At the PET-OMAD-S+D3(BJ) (machine-learned potential) level, MgCdPI (P3m1, trigonal) (remark: without LO-TO splitting) shows a highest zone-center phonon of 399 cm⁻¹.

At the LDA level, ZnO (F-43m) (+5.4% shear strain between [001] and [110]) (remark: without LO-TO splitting) shows a highest zone-center phonon of 407 cm⁻¹. As measured, unstrained ZnO (P63mc) has a highest zone-centre phonon of 551.7 cm⁻¹ (single crystal, 10 K, inelastic neutron scattering).

According to PBEsol, rock-salt ScSb (remark: without LO-TO splitting) has a highest zone-center phonon of 220 cm⁻¹.

According to MACE-MPA-0 (machine-learned potential), SiNbN<sub>2</sub> (P3m1, trigonal) (remark: without LO-TO splitting) has a highest zone-center phonon of 891 cm⁻¹.